Simulation summary

Compound; Space group; Case; Functional; Remark; Result; experiment
MoTeS4; #10; -; HISS; -; highest spin moment of any atom 2.013 Bohr magnetons; -
Cs2KCuF6; #225; biaxial ε_∥ = -0.8%, (111) plane; DFT-HSE06; -; "highest spin moment of any atom 1.302 Bohr magnetons; E_strain 0.431 meV per atom; average in-plane stress (tensile positive) -0.478 GPa"; -
MnBeZn2O4; #121; uniaxial [110] strain of -0.8%; DFT-HSE06; -; "highest spin moment of any atom 4.251 Bohr magnetons; E_strain 0.322 meV per atom; stress along the uniaxial loading direction (positive for tension) -1.206 GPa"; -
Mn4Co4BiSb3; #215; same cell size and shape as Mn4Rh4BiSb3; DFT-r2SCAN; doubtful: the cells may be in different spin or electronic states, so their differences needn't come from the stated change; highest spin moment of any atom 4.123 Bohr magnetons; -
RuNO2F6; #65; pressurized to 4.5 GPa; r²SCANh; -; highest spin moment of any atom 1.862 Bohr magnetons; -
dinickel orthosilicate; #227; biaxial ε_∥ = +3%, (111) plane; r²SCAN0; -; highest spin moment of any atom 1.764 Bohr magnetons; Ni2SiO4 (Pnma): ordered moment = 2.08 μB (for Ni, the larger of two sites' moments, at 2 K, by neutron diffraction, on a powder)
Rb4IrO4; C2/m; -; vdW-DF-C09; -; highest spin moment of any atom 1.542 Bohr magnetons; -
FrOsF6; #166; -; r²SCANh; -; highest spin moment of any atom 1.708 Bohr magnetons; -
CaCoOS; #36; strained +3% in shear between [010] and [100]; vdW-DF-cx; -; highest spin moment of any atom 2.089 Bohr magnetons; unstrained CaCoOS (P63mc): ordered moment = 2.72 μB (for Co, 8 K, neutron powder diffraction)
CdMn2TiO6; #146; same cell size and shape as CdMn2SnO6; N12-SX; -; highest spin moment of any atom 4.483 Bohr magnetons; -
Ni2PdO4; #65; -; optB86b-vdW+U; not the ground state; highest spin moment of any atom 1.826 Bohr magnetons; -
PuCl3; P63/m; +4.5% biaxial strain in the (0001) plane, other dimensions held; DFT-HSE06; -; highest spin moment of any atom 4.796 Bohr magnetons; -
Mg2Mn2SeTe3; #115; same cell size and shape as Mg2Zn2SeTe3; AM05; -; highest spin moment of any atom 4.232 Bohr magnetons; -
NiAl7; #225; same cell size and shape as TiAl7; WC; -; highest spin moment of any atom 0.000 Bohr magnetons; -
MnPtS4; #2; -; DFT-HSE06; -; highest spin moment of any atom 3.501 Bohr magnetons; -
corundum divanadium trioxide; -; ε_biax = -3% in the (10-10) plane, all other strains zero; DFT-HSE06; -; highest spin moment of any atom 1.632 Bohr magnetons; unstrained V2O3 (R-3c): ordered moment = 1.2 μB (for V)